SnCoGe (F-43m); HSE12s; density of states within about 0.2 eV of the Fermi level: 0.390 states/eV per atom
rhombohedral MgSr5 (R32); LDA (remark: doubtful: the average over energy may be far from the value at the Fermi level itself, and can even change the other way); density of states within about 0.2 eV of the Fermi level: 1.236 states/eV per atom
rhombohedral Cu4CaP2 (R-3m), +0.5% (0001) biaxial strain; HISS; density of states within about 0.2 eV of the Fermi level: 0.068 states/eV per atom; energy relative to the unstrained cell: 0.511 meV/atom; mean in-plane stress, positive in tension: 1.167 GPa
orthorhombic SnZn2CuSr (Imm2); N12; density of states within about 0.2 eV of the Fermi level: 0.455 states/eV per atom
tetragonal Al2ZnCu3 (P4/mmm); HISS; density of states within about 0.2 eV of the Fermi level: 0.157 states/eV per atom
orthorhombic AgPtY2 (Amm2); PBEsol; density of states within about 0.2 eV of the Fermi level: 0.637 states/eV per atom; mean Fermi velocity: 4.474 10⁵ m/s; shear modulus (Hill average): 28.02 GPa; Young's modulus (Hill average): 76.28 GPa; Poisson's ratio (Hill average): 0.361; longitudinal speed of sound in a polycrystal: 3.811 km/s
trigonal NiPtSi (P3m1), +3.6% axial strain in the [1-100] direction; HSE06; density of states within about 0.2 eV of the Fermi level: 0.307 states/eV per atom; energy relative to the unstrained cell: 7.536 meV/atom; uniaxial stress, positive in tension: 4.481 GPa
trigonal Ag2Pd2MgBa (P-3m1); LDA; density of states within about 0.2 eV of the Fermi level: 0.414 states/eV per atom
tetragonal GaAuSrN (P4/nmm); HSE06 (remark: doubtful); density of states within about 0.2 eV of the Fermi level: 0.192 states/eV per atom
AlFe2B2 MAB phase; r²SCAN; density of states within about 0.2 eV of the Fermi level: 0.139 states/eV per atom; spin polarisation near the Fermi level: 66.96 %; largest spin moment on one atom: 1.603 μB; vs measured: ordered moment = 1.3 μB (for Fe, at 8 K, by neutron diffraction, on a powder)
rhombohedral NbW4Ta2 (R-3m); SOGGA (remark: doubtful: the average over energy may be far from the value at the Fermi level itself, and can even change the other way); density of states within about 0.2 eV of the Fermi level: 0.567 states/eV per atom
GeV2S4Se2 (P-3m1); r2SCAN+rVV10; density of states within about 0.2 eV of the Fermi level: 0.311 states/eV per atom; spin polarisation near the Fermi level: 79.54 %; shear modulus (Hill average): 22.08 GPa; Young's modulus (Hill average): 56.09 GPa; elastic constant C11: 125.8 GPa; elastic constant C12: 55.76 GPa
rock-salt InAs (Fm-3m); WC; density of states within about 0.2 eV of the Fermi level: 0.567 states/eV per atom; mean Fermi velocity: 8.442 10⁵ m/s; Drude plasma energy (mean over directions): 7.324 eV; resistivity times mean free path, ρλ (mean over directions): 8.876 10⁻¹⁶ Ω m²
trigonal Ga2Zn2MgBa (P-3m1); OFR2; density of states within about 0.2 eV of the Fermi level: 0.433 states/eV per atom
tetragonal AgSrO2 (P4/mmm); WC; density of states within about 0.2 eV of the Fermi level: 0.162 states/eV per atom; mean Fermi velocity: 7.980 10⁵ m/s
cubic Sr4As (Pm-3m), constrained to the Ba4As lattice; PBEsol (remark: doubtful: the average over energy may be far from the value at the Fermi level itself, and can even change the other way); density of states within about 0.2 eV of the Fermi level: 1.299 states/eV per atom
tetragonal LaCa (P4/nmm); LDA; density of states within about 0.2 eV of the Fermi level: 1.224 states/eV per atom
tetragonal SnZnAu2Sr (I-4m2); LDA; density of states within about 0.2 eV of the Fermi level: 0.498 states/eV per atom
trigonal NbSnS3Se (P3m1); MS-PBEl; density of states within about 0.2 eV of the Fermi level: 0.399 states/eV per atom
cubic PdMn2Cr (Fm-3m); OFR2 (remark: doubtful); density of states within about 0.2 eV of the Fermi level: 0.816 states/eV per atom; mean Fermi velocity: 3.800 10⁵ m/s; spin polarisation near the Fermi level: -12.30 %; largest spin moment on one atom: 3.677 μB
tetragonal Ga3La2Eu (P4/mmm); WC; density of states within about 0.2 eV of the Fermi level: 1.213 states/eV per atom; spin polarisation near the Fermi level: 28.00 %; largest spin moment on one atom: 6.696 μB
tetragonal Cd2RhMg3 (P4/mmm); HSE06; density of states within about 0.2 eV of the Fermi level: 0.217 states/eV per atom
Cu3AsTe4 (I-42m), +2% uniaxial strain along [100]; HISS; density of states within about 0.2 eV of the Fermi level: 0.088 states/eV per atom
EuCu2Sn2 (C2/m); PBEsol; density of states within about 0.2 eV of the Fermi level: 1.372 states/eV per atom; spin polarisation near the Fermi level: 71.78 %; largest spin moment on one atom: 6.744 μB